DFT results

When LiInO<sub>2</sub> in R-3m is calculated with r²SCAN+rVV10, the shear modulus is 54 GPa and the Young's modulus is 140 GPa.

When TlO(OH) in R3m is calculated with r²SCAN+rVV10, the exfoliation energy is 63.6 meV/Å² and the exfoliation energy without the dispersion term is 49.1 meV/Å².

We ran band alignment in G0W0 (on r²SCAN's bands) on the (20-1) surface of Zn<sub>3</sub>TeO<sub>4</sub>F<sub>4</sub> in P2/m and found that its ionisation energy by G0W0 is 9.95 eV and its electron affinity by G0W0 at the most stable face is 5.97 eV.

When BaSrPt2O6 in P21/c is calculated with r²SCAN, with faces that a learned potential relaxed and DFT didn't, the formation energy of a 5 nm particle, from slabs that a learned potential relaxed and DFT didn't is -1.597 eV per atom.

We ran the study of doping limits (r²SCAN, against HSE06's band edges) on In<sub>4</sub>GaSbAs<sub>4</sub> in I-4 and found that its p-type doping limit above the valence-band top is -0.54 eV and its n-type doping limit below the conduction-band bottom is -1.06 eV.

We ran r²SCAN+rVV10 on Sr4Th8Sn3Bi4Sb5 in P3m1 and found that its volume is 34.6 Å³/atom.

We ran r²SCAN+rVV10 on BaZn<sub>3</sub>O<sub>4</sub> in P3<sub>1</sub>21 and found that its formation energy is -1.96 eV/atom.

We ran r²SCAN on La<sub>2</sub>Ir<sub>2</sub>O<sub>7</sub> in Imma and found that its net magnetic moment is 0.00 μB/atom.

When CaNi9Al10 in P3m1 is calculated with r²SCAN, the density is 5.20 g/cm³, the energy above competing phases is 32 meV/atom, the cohesive energy is 4.60 eV/atom and the states at Fermi level is 0.37 per eV per atom.

When Hg<sub>32</sub>Be<sub>7</sub>RhSe<sub>40</sub> in P-4 is calculated with r²SCAN+rVV10, the shear modulus is 17 GPa and the Young's modulus is 46 GPa.

We ran r²SCAN+rVV10 on RbLiSi<sub>10</sub>O<sub>21</sub> in P2/c and found that its net magnetic moment is 0.00 μB/atom.

When MnGeSb<sub>2</sub> in I-42d is calculated with HSE06+D3 (remark: the magnetic order is undecided), the net magnetic moment is 0.00 μB/atom.

We ran r²SCAN on Mn<sub>2</sub>FeGaAl<sub>2</sub> in Amm2 and found that its volume is 13.6 Å³/atom.

When MgSnI<sub>4</sub> in P2/m is calculated with DD-r²SCANH with spin-orbit coupling, the theoretical band gap is 3.30 eV.

When Rb<sub>2</sub>Sr<sub>3</sub>Cl<sub>8</sub> in C2/m is calculated with r²SCAN+rVV10, the volume is 36.3 Å³/atom.

When NiSnO<sub>3</sub> in R3c (ion: O, by: vacancy, directions: 3) is calculated with r²SCAN+U (on a learned potential's structures, which DFT didn't relax again where its forces were small, with any size correction from that potential's own relaxations), the migration barrier for O by vacancies in all three directions is 1.03 eV.

We ran r²SCAN on LiGdMo<sub>2</sub>O<sub>8</sub> in P2/c and found that its bulk modulus is 88 GPa.

Measurements on W3Si (Pm-3n) find a density of 16.2 g/cm³ (X-ray). When A15 W<sub>3</sub>Si is calculated with r²SCAN, the density is 16.22 g/cm³, the energy above competing phases is 64 meV/atom, the cohesive energy is 7.20 eV/atom and the states at Fermi level is 0.38 per eV per atom.

We ran r²SCAN on AgSn<sub>3</sub>Te<sub>4</sub> in Pm-3m and found that its formation energy is -0.19 eV/atom.

We ran r²SCAN+rVV10 on La<sub>3</sub>SiPI<sub>2</sub> in P2<sub>1</sub>/m and found that its formation energy is -1.50 eV/atom.

Experiment gives As2Se3 (amorphous) a bulk modulus of 14.37 GPa (298 K, adiabatic). We ran r²SCAN+rVV10 on As<sub>2</sub>Se<sub>3</sub> in R3 and found that its bulk modulus is 16 GPa.

When Ca<sub>8</sub>Hf<sub>3</sub>GeO<sub>16</sub> in P2<sub>1</sub>/m is calculated with r²SCAN, the theoretical band gap is 4.21 eV.

We ran r²SCAN+rVV10 on NaAlTeS in C2/c and found that its density is 3.16 g/cm³, its energy above competing phases is 40 meV/atom and its cohesive energy is 3.69 eV/atom.

When the (11-22) surface of Hf3Nb2Si3 in P63/mcm is calculated with r²SCAN, the surface energy is 2.24 J/m2.

We ran r²SCAN on Lu<sub>16</sub>Zr<sub>15</sub>O<sub>51</sub>(PO<sub>4</sub>)N in Pm and found that its formation energy is -3.60 eV/atom.

We ran r²SCAN on TaMoB<sub>3</sub> in Cmcm and found that its density is 10.69 g/cm³, its energy above competing phases is 16 meV/atom, its cohesive energy is 7.04 eV/atom and its states at Fermi level is 0.28 per eV per atom.

Experiment gives LaGe (Cmcm) a volume of 26.46 Å³/atom (diffraction). We ran a learned potential, on a structure that the potential relaxed and DFT didn't on LaGe in P-62m and found that its volume by a learned potential, on a structure that it relaxed and DFT didn't is 29.68 Å³ per atom, its formation energy by a learned potential, on a structure that it relaxed and DFT didn't is -0.838 eV per atom and its energy above rivals by a learned potential, on a structure that it relaxed and DFT didn't is 80 meV per atom.

We ran r²SCAN+rVV10 on ZnThN2 in R-3m and found that its theoretical band gap is 0.79 eV.

We ran HSE06 on Li<sub>6</sub>Ba<sub>8</sub>Mg<sub>2</sub>NF<sub>23</sub> in Imm2 and found that its theoretical band gap with spin-orbit coupling is 3.41 eV.

When Mn<sub>12</sub>Ge<sub>11</sub>O<sub>32</sub>(CO<sub>4</sub>) in P1 is calculated with HSE06 (remark: the magnetic order is undecided), the largest atomic moment is 4.23 μB, the magnetisation is 0.00 T and the lead of parallel spins over the best other order is -25 meV per magnetic atom.

When the (101) surface of ScAg<sub>3</sub>Hg<sub>2</sub> in P2<sub>1</sub>/m is calculated with r²SCAN, the work function is 4.30 eV.

We ran DD-r²SCANH with spin-orbit coupling on LiAlSn2F12 in R-3 and found that its theoretical band gap is 10.76 eV.